{"formula": "trigonal BaSrRh2O6", "sg": "P3m1, trigonal", "case": "(0001) in-plane biaxial strain of +2.4%", "xc": "r2SCAN-L", "calculated bandgap energy [eV]": 0.00}
{"formula": "tetragonal Mn2Ta2CSi2", "sg": "I4/mmm, tetragonal", "xc": "HSE06 hybrid DFT", "remark": "doubtful", "bulk modulus B0 [GPa]": 158}
{"formula": "TiPtAu", "sg": "I4mm", "xc": "SevenNet-0 (machine-learned potential)", "C44 [GPa]": 44.17, "polycrystalline Poisson's ratio ν (Hill average)": 0.425}
{"formula": "tetragonal Ca6CTeCl6", "sg": "P4/mmm, tetragonal", "xc": "MS-B86bl", "remark": "doubtful: the gap is so narrow that the bands may be crossed or inverted", "calculated bandgap energy [eV]": 0.12}
{"formula": "C4H10F4GeS2", "sg": "P21/c", "case": "at 1.5 GPa", "xc": "HSE06+D3(BJ)", "calculated bandgap energy [eV]": 6.00}
{"formula": "hexagonal NbO2", "sg": "P-6m2, hexagonal", "xc": "r2SCAN+D3(BJ)", "calculated bandgap energy [eV]": 0.00, "lab value": "NbO2 (I41/a): band gap = 0.88 eV"}
{"formula": "TaRu3", "sg": "Pm-3m", "case": "on the lattice of VRu3", "xc": "r2SCAN+SOC", "N(E) within ~0.2 eV of EF [states/eV per atom]": 0.937, "average Fermi velocity [10⁵ m/s]": 5.558}
{"formula": "tetragonal Ag2CuAl", "sg": "P4/mmm, tetragonal", "case": "keeping the Ni2CuAl lattice", "xc": "DFT-LDA", "calculated bandgap energy [eV]": 0.00}
{"formula": "LuAsO4", "sg": "P4/nbm", "xc": "r2SCAN meta-GGA", "E_f [eV atom⁻¹]": -2.57}
{"formula": "Ta3CaN", "sg": "Cmcm", "xc": "HSE06 hybrid DFT", "remark": "doubtful: it includes the strain energy of another functional's geometry", "E_f [eV atom⁻¹]": -0.11}
{"formula": "rhombohedral Ir3Mg4", "sg": "R-3m, rhombohedral", "xc": "r2SCAN meta-GGA", "remark": "doubtful: it relaxed to a cell whose proportions differ from the given one's by over 8%", "N(E) within ~0.2 eV of EF [states/eV per atom]": 0.807}
{"formula": "tetragonal Mg2SnSiN4", "sg": "I-42m, tetragonal", "case": "+1% uniaxial strain parallel to [001]", "xc": "vdW-DF2", "lowest photon energy hν with α ≥ 10 μm⁻¹ [eV]": 3.472, "reflectance at 589 nm [%]": 18.59, "real refractive index (589 nm)": 2.515, "optical constant k at λ = 589 nm": 0.053, "real refractive index (193 nm)": 2.354, "optical constant k at λ = 193 nm": 0.960}
{"formula": "trigonal TiPt2S2Se4", "sg": "P3m1, trigonal", "xc": "r2SCAN+D3(BJ)", "E_f [eV atom⁻¹]": -0.77}
{"formula": "alpha-Co", "sg": "P6_3/mmc, hexagonal", "case": "uniaxially strained by -2.4% along [1-100], zero transverse strain", "xc": "PBEsol+SOC", "N(E) within ~0.2 eV of EF [states/eV per atom]": 0.856, "maximum spin magnetic moment on a single atom [Bohr magnetons]": 1.541, "largest orbital moment magnitude on any atom [Bohr magnetons]": 0.064, "lab value": "unstrained Co (P63/mmc): ordered moment = 1.71 μB (powder, for Co)"}
{"formula": "orthorhombic Au2CuIn", "sg": "Pmmn, orthorhombic", "xc": "r2SCAN-L", "calculated bandgap energy [eV]": 0.00}
{"formula": "tetragonal Ta5Mn4Co", "sg": "P4/mmm, tetragonal", "xc": "r2SCAN meta-GGA", "bulk modulus B0 [GPa]": 246}
{"formula": "HfIr2Cu", "sg": "P4/mmm", "xc": "PET-MAD-S 1.6 (machine-learned potential)", "remark": "without LO-TO splitting", "highest optical phonon frequency at Γ [1/cm]": 191}
{"formula": "monoclinic Sn4Ge2S3Te3", "sg": "P2/m, monoclinic", "xc": "vdW-DF2", "calculated bandgap energy [eV]": 0.00}
{"formula": "gahnite (ZnAl2O4)", "case": "(111) in-plane biaxial strain of +1.2%", "xc": "PET-MAD-S 1.6 (machine-learned potential)", "E_strained − E_unstrained [meV per atom]": 3.555, "avg. in-plane stress (+ = tension) [GPa]": 4.995}
{"formula": "monoclinic Hf5TeS3", "sg": "Cm, monoclinic", "xc": "DFT-LDA", "remark": "doubtful: it includes the strain energy of another functional's geometry", "E_f [eV atom⁻¹]": -1.19}
{"formula": "tetragonal Pb2RuTaO6", "sg": "P4/mmm, tetragonal", "case": "under 5 GPa pressure", "xc": "TM", "N(E) within ~0.2 eV of EF [states/eV per atom]": 0.242, "spin polarization around the Fermi energy [%]": -73.73, "maximum spin magnetic moment on a single atom [Bohr magnetons]": 0.752}
{"formula": "trigonal Cs2PtTeO6", "sg": "P-3m1, trigonal", "xc": "PET-OMAD-S (machine-learned potential)", "volume [Å^3/atom]": 19.5}
{"formula": "tetragonal Sc2Rh4Cu2B", "sg": "I4/mmm, tetragonal", "xc": "MACE-MPA-0 (machine-learned potential)", "C44 [GPa]": 32.20, "polycrystalline Poisson's ratio ν (Hill average)": 0.361, "longitudinal wave velocity of the polycrystalline aggregate [km/s]": 5.228, "polycrystalline transverse sound velocity [km/s]": 2.437, "θD from the mean sound velocity [K]": 339.0}
{"formula": "tetragonal KNbO3", "case": "(110) in-plane biaxial strain of -1%", "xc": "DD-RSH-CAM", "calculated bandgap energy [eV]": 3.78}
{"formula": "rhombohedral VMoF6", "sg": "R-3, rhombohedral", "xc": "EV93", "magnetization M [Bohr magnetons per atom]": 0.62}
{"formula": "cubic TiWMn4", "sg": "F-43m, cubic", "xc": "HSE06 hybrid DFT", "calculated bandgap energy [eV]": 0.00}
{"formula": "rhombohedral HfSeCl2", "sg": "R3m, rhombohedral", "xc": "GLLB-SC", "average electron effective mass [mₑ]": 0.71}
{"formula": "PtCo3Al4", "sg": "P4/mmm", "xc": "DFT (PBEsol)", "remark": "without LO-TO splitting", "highest optical phonon frequency at Γ [1/cm]": 406}
{"formula": "orthorhombic PtRhNiAl3", "sg": "Cmmm, orthorhombic", "xc": "DFT (PBEsol)", "N(E) within ~0.4 eV of EF [states/eV per atom]": 0.404, "energy relative to the I4/mmm ordering [meV per atom]": 5.164}
{"formula": "C28H16N2", "sg": "C2/c", "case": "+1.2% shear strain between [010] and [001]", "xc": "DFT-LDA", "remark": "doubtful", "hole effective mass (harmonic mean over directions) [mₑ]": 5.197}
{"formula": "In3PtAu2", "sg": "P4/mmm", "case": "on the lattice of Mg3PtAu2", "xc": "PET-OMAD-S (machine-learned potential)", "C11 [GPa]": 210.0, "C12 [GPa]": 216.3, "C13 [GPa]": 214.8, "C33 [GPa]": 212.7, "C44 [GPa]": 29.01}
{"formula": "orthorhombic ScAl3N4", "sg": "Amm2, orthorhombic", "case": "Amm2-ordered", "xc": "HSE06 hybrid DFT", "calculated bandgap energy [eV]": 4.16}